First-principles data

With r²SCAN, we obtain for Ni$_4$Co$_4$Ti$_3$Sc (Cm) (remark: doubtful) a crystallographic density D$_x$ of 7.210 g/cm³, a mean distance to the closest neighbouring atom of 2.470 angstrom, a unit-cell edge length a of 8.347 angstrom, a length of lattice vector b of 4.643 angstrom, a lattice parameter c of 8.349 angstrom and an angle β between the conventional lattice vectors a and c of 110.3 degrees.
With HISS, we obtain for Ga$_3$NiCo$_2$ (P4/mmm) a calculated band gap of 0.00 eV.
With r2SCAN+rVV10, we obtain for RuTaO$_4$ (I4$_1$md) a DOS near E$_F$ (about ±0.4 eV) of 0.223 states/eV per atom, a DOS spin polarization near E$_F$ of -40.15 % and a maximum local spin moment of 0.662 μ_B.
Calculations on In$_3$MgLaSr$_3$ (R3m) with mBEEF (remark: doubtful: it includes the strain energy of another functional's geometry) yield an alloy formation enthalpy from the R$\bar{3}$m parent compounds La$_4$MgIn$_3$ and Sr$_4$MgIn$_3$ of 12.40 meV atom⁻¹.
Calculations on Ti$_2$N (P$\bar{3}$1m) with r2SCAN+D3(BJ) yield a V/N of 12.0 Å3/atom. In the lab, Ti2N (I41/amd) shows a volume of 12.58 Å³/atom (diffraction).
Calculations on the (0 1 0) facet of MnCa$_2$O$_4$ (Pbam) (9.2 Å thick layer) with r²SCAN yield a magnetization M of 0.43 Bohr magnetons per atom.
Calculations on a vanadium-on-Nb substitution in AlCo$_4$Nb (F$\bar{4}$3m) (1 out of 4) with LDA yield a DOS near E$_F$ (about ±0.4 eV) of 1.221 states/eV per atom, a total spin magnetic moment of the cell of 0.000 μ_B and a maximum local spin moment of 0.000 μ_B.
With PBEsol, we obtain for a neutral native O interstitial in lacroixite (AlNaPO4F) (48 atoms/cell) a calculated max. energy gap near E$_F$ of 5.095 eV and a calculated energy gap between occupied and unoccupied states of 5.095 eV.
Calculations on the (1 0 0) facet of PtPdGe (I$\bar{4}$m2) (9.9 Å thick layer) with r²SCAN yield a mean distance to the closest neighbouring atom of 2.489 angstrom, a vertical distance between the film's topmost and bottommost nuclei of 8.190 angstrom and a closest atom–atom distance of 2.433 angstrom.
With HSE06, we obtain for the (0 0 1) facet of Ru$_5$Sc$_6$Ge (Immm) (6.7 Å thick layer) a DOS near E$_F$ (about ±0.2 eV) of 0.716 states/eV per atom.
With SCAN+rVV10, we obtain for the (11$\bar{2}$0) facet of In$_4$ZnP$_4$S (R3m) (6.2 Å thick layer) (remark: doubtful: it includes the strain energy of another functional's geometry) a surface energy of 0.80 J/m^2.
With PBEsol, we obtain for a Cu-on-Ir substitution (Cu$_{\mathrm{Ir}}$) in Ir$_3$Mo (P6$_3$/mmc) (1 out of 18) a ΔE$_{sub}$ of 1.09 eV.
With optB88-vdW, we obtain for the (0 0 1) facet of Al$_2$GaPAs$_2$ (Immm) (17.0 Å thick layer) a vacuum work function of 4.73 eV.
With MS1, we obtain for Al$_2$GaInS$_4$Se$_2$ (Cm) an orientationally averaged effective hole mass (harmonic average) of 0.934 m₀.
Calculations on a neutral Ag vacancy (V$_{\mathrm{Ag}}$) (site 5 of 5) in GaZn$_3$Ag$_{12}$ (P4/mmm) (vs. pure elements, 32 atoms/cell) with HSE06 (remark: doubtful: it includes the strain energy of another functional's geometry) yield a formation enthalpy of 0.52 eV.
With r²SCAN, we obtain for a Ge-on-Ga substitution (Ge$_{\mathrm{Ga}}$) in Ga$_2$Ti$_6$P (P$\bar{6}$2m) (1 out of 6) a unit-cell edge length a of 6.923 angstrom, a lattice parameter c of 3.434 angstrom, a mean dopant–neighbour distance over the 9 closest atoms of 2.691 angstrom and a relative variation of the volume per atom of -0.254 %.
Calculations on a neutral F vacancy (V$_{\mathrm{F}}$) in ZnBe$_2$BaB$_2$O$_6$F$_2$ (P$\bar{3}$) (periodic cell with 42 atoms) with r2SCAN+rVV10 yield a total spin magnetic moment of the cell of 1 μ_B and a maximum local spin moment of 0.047 μ_B.
Calculations on the (0 0 1) facet of TlAt (Fm$\bar{3}$m) (14.0 Å thick layer) with HSE06 yield a surface energy of 0.06 J/m^2.
Calculations on neutral interstitial Y (Y$_{\mathrm{i}}$) in SnNbY (P4/nmm) (periodic cell with 24 atoms) with PBEsol yield a DOS near E$_F$ (about ±0.4 eV) of 0.711 states/eV per atom.
With HSE06, we obtain for neutral antisite Te on the Se sublattice (Te$_{\mathrm{Se}}$) in SnGe$_3$SeTe$_3$ (Cm) (periodic cell with 48 atoms) an average outward displacement of the defect's nearest neighbors of 0.075 angstrom and a largest displacement of a host atom of 0.141 angstrom.
With DD-r2SCANH, we obtain for a neutral Fr vacancy (V$_{\mathrm{Fr}}$) (12-fold site) in IrFr$_3$F$_6$ (Fm$\bar{3}$m) (periodic cell with 40 atoms) a total spin magnetic moment of the cell of 1 μ_B and a maximum local spin moment of 0.217 μ_B.
With DD-PBE0, we obtain for neutral antisite Zn on the Cd sublattice (Zn$_{\mathrm{Cd}}$) in Zn$_2$CdS$_2$Te (P3m1) (periodic cell with 24 atoms) a calculated max. energy gap near E$_F$ of 1.241 eV and a calculated energy gap between occupied and unoccupied states of 1.241 eV.
With r²SCAN, we obtain for a P-on-Te substitution (P$_{\mathrm{Te}}$) in FeHf$_6$Te$_2$ (P31m) (1 out of 6) a unit-cell edge length a of 7.655 angstrom, a lattice parameter c of 3.517 angstrom, a mean dopant–neighbour distance over the 9 closest atoms of 2.828 angstrom and a relative variation of the volume per atom of -1.977 %.
Calculations on ZrInF$_5$ (Cm) with r²SCAN (remark: doubtful) yield an orientationally averaged effective hole mass (harmonic average) of 1.439 m₀.